Crystal; Symmetry; Case; Functional; Remark; Result; experiment
Mg₂InNbO₆; No. 146; -; r2SCAN meta-GGA; without LO-TO splitting; ω_max(Γ) 752 cm⁻¹; -
K₃VS₂Se₂; No. 35; -; SevenNet-0 (machine-learned potential); -; volume 59.9 A^3/atom; -
CdZn3S2Se2; R3m; -; HSE06 hybrid DFT; without LO-TO splitting; ω_max(Γ) 320 cm⁻¹; -
PtS; P42/mmc; +1.5% shear strain between [110] and [001]; HSE06 hybrid DFT; -; theoretical electronic band gap 1.64 eV; unstrained PtS (tetragonal, B17, P42/mmc): optical gap 0.8 eV (polycrystal)
InAl₃N₂Sb₂; No. 160; -; PET-OMAD-S (machine-learned potential); -; volume 19.7 A^3/atom; -
BeHg₄Te₅; No. 82; -; DFT-LDA; doubtful: it includes the strain energy of another functional's geometry; formation energy per atom -0.18 eV per atom; -
zinc fluorozirconate (ZnZrF₆); No. 148; uniaxial [0001] strain of +0.8%; PET-OMAD-S (machine-learned potential); -; volume 15.9 A^3/atom; -
CrPbS2; R-3m; -; GGA-PBEsol; -; "ρ 6.363 g cm⁻³; average nearest-neighbor distance 2.481 Å; lattice parameter along the a axis 3.434 Å; length of lattice vector c 24.79 Å; mean bond length between the Pb site and its 2 nearest neighbours 2.863 Å"; -
TiZr₂Si₂; No. 127; -; HSE06 hybrid DFT; -; average DOS within approximately ±0.2 eV of the Fermi level 0.633 states/eV per atom; -
Y₂PdTe; No. 160; -; r2SCAN meta-GGA; -; theoretical electronic band gap 0.00 eV; -
Cd2Hg2ZnS5; R3m; -; r2SCAN+D4; -; formation energy per atom -0.63 eV per atom; -
Hg₄OTe₃; No. 156; -; r2SCAN meta-GGA; -; average DOS within approximately ±0.2 eV of the Fermi level 0.119 states/eV per atom; -
diamond-cubic germanium; -; 2 GPa; GFN1-xTB (tight binding); -; volume 23.7 A^3/atom; Ge (Fd-3m) at ambient pressure: volume 22.64 Å³/atom (298 K, diffraction)
BaLaCuSe₃; No. 63; -; PBEsol0; -; theoretical direct band gap 2.829 eV; -
CaTiF5; C2/c; -; GGA-PBEsol; -; maximum atom-resolved spin moment 0.730 μ_B; -
LiNbO3-type zinc metatitanate; -; uniaxial [11̄00] strain of +1.6%; GGA-PBEsol; -; total (electronic + ionic) dielectric constant 38.5; unstrained ZnTiO3 (R-3): static permittivity 19 (ceramic, at 10 GHz)